Calculated properties

## TaCl4 (space group C2/m)
HSEsol results
computed band gap: 2.19 eV

## rhombohedral cesium germanium bromide, lattice parameters and atomic positions from r2SCAN+rVV10
G0W0@PBE results
computed band gap: 2.00 eV

## LiSrBO3 (space group P21/c), on the r2SCAN structure
G0W0@r²SCAN, plus r²SCAN's shift by spin-orbit coupling results
computed band gap: 7.53 eV
measured: LiSrBO3 (P21/c): optical gap = 5.81 eV (powder, sol-gel phosphor host, Gd-doped samples studied, diffuse reflectance)

## Pb7Bi4Se13 (space group C2/m), lattice parameters and atomic positions from r2SCAN+rVV10
HISS results
computed band gap: 1.10 eV
measured: band gap = 0.23 eV (diffuse reflectance)

## Sm2Ti2O5S2 (space group I4/mmm), on the r2SCAN structure
r²SCAN with its own U and V results
remark: 4f levels left out
computed band gap: 2.55 eV
measured: band gap = 2.13 eV

## huebnerite manganese tungstate, structure optimized with r2SCAN+U
PBE0 results
computed band gap: 4.11 eV

## γ-nickel orthosilicate
HSEsol results
computed band gap: 4.79 eV

## rhombohedral perovskite lanthanum aluminate
r²SCAN0 results
computed band gap: 6.42 eV
measured: band gap = 5.6 eV (perovskite)

## iron oxychloride (space group Pmmn)
B3LYP results
remark: it relaxed far from the starting structure
computed band gap: 3.16 eV
measured: band gap = 1.9 eV

## BaNd2Ti3O10 (space group P21/m)
r²SCANh results
remark: it relaxed far from the starting structure; 4f levels left out
computed band gap: 3.68 eV

## YLF (YLF)
revPBE+D3 results
computed band gap: 8.17 eV
measured: band gap = 10.0 eV (scheelite)

## lithium trivanadate (space group P21/m)
B3LYP results
computed band gap: 3.25 eV

## wurtzite beryllium oxide (space group P63mc), single point on the r2SCAN geometry
G0W0@r²SCAN results
computed band gap: 11.20 eV
measured: band gap = 10.6 eV

## columbite-type nickel niobate
HSE06+D3 results
remark: D3 may have made this false
computed band gap: 4.20 eV
measured: band gap = 2.2 eV (columbite-type orthorhombic)

## rutile chromium dioxide
PBE0 results
computed band gap: 0.00 eV

## KY(TeO3)2 (space group Pnma)
HSEsol results
computed band gap: 4.15 eV

## spinel cadmium indium sulfide
PBE+D3 results
computed band gap: 1.23 eV
measured: band gap = 2.28 eV (300 K, indirect, absorption)

## praseodymium hexaboride (space group Pm-3m), single point on the r2SCAN geometry
hybrid DFT (HSE06) results
remark: 4f levels left out
computed band gap: 0.00 eV

## Fe2Ge3 (space group P-4c2)
LAK results
computed band gap: 0.12 eV

## Sr4V2O4(Se2O5)(SeO3)4 (space group Fdd2)
r²SCANh results
computed band gap: 3.88 eV
measured: band gap = 2.66 eV (powder, UV-vis diffuse reflectance)

## Ba2V2Te2O11 (space group P21/m), single point on the r2SCAN geometry
CAM-B3LYP results
computed band gap: 7.68 eV

## magnesium ferrite (space group Imma)
HSEsol results
computed band gap: 2.57 eV

## CsH2PO4 (space group P21/m)
revPBE results
computed band gap: 5.04 eV

## CuNb3O8 (space group P21/c)
revPBE+D3 results
computed band gap: 0.81 eV
measured: band gap = 1.3 eV (300 K)

## orthorhombic bismuth niobate
r²SCAN+rVV10, corrected for spin-orbit coupling results
computed band gap: 3.24 eV
measured: optical gap = 3.08 eV (at an unstated temperature, by diffuse reflectance, on a polycrystal)

## dysprosium arsenide (space group Fm-3m)
HSE06+D3 results
remark: 4f levels left out
computed band gap: 0.00 eV

## orthorhombic CuGeO3 (space group Pmma)
r²SCAN+U+rVV10 results
computed band gap: 2.44 eV
measured: band gap = 3.5 eV (orthorhombic chain germanate, optical absorption)

## Sr3Cu2Sc2O5S2 (space group I4/mmm), single point on the r2SCAN geometry
HISS results
computed band gap: 3.72 eV
measured: band gap = 3.3 eV (polycrystal, 295 K, diffuse reflectance)

## matlockite-type strontium fluorochloride
hybrid DFT (HSE06) results
computed band gap: 7.37 eV

## zinc blende indium antimonide, lattice parameters and atomic positions from r2SCAN+rVV10
HISS results
computed band gap: 0.65 eV
measured: band gap = 0.18 eV (sphalerite, at Γ)

## CrBr3 (space group R-3)
HSE06+D3 results
remark: D3 may have made this false
computed band gap: 3.05 eV
measured: optical gap = 1.48 eV (1.6 K, photoluminescence)

## Zn2PN3 (space group Cmc21), on the r2SCAN structure
G0W0@HSE06 results
computed band gap: 4.78 eV
measured: band gap = 3.8 eV (powder, 295 K, diffuse reflectance)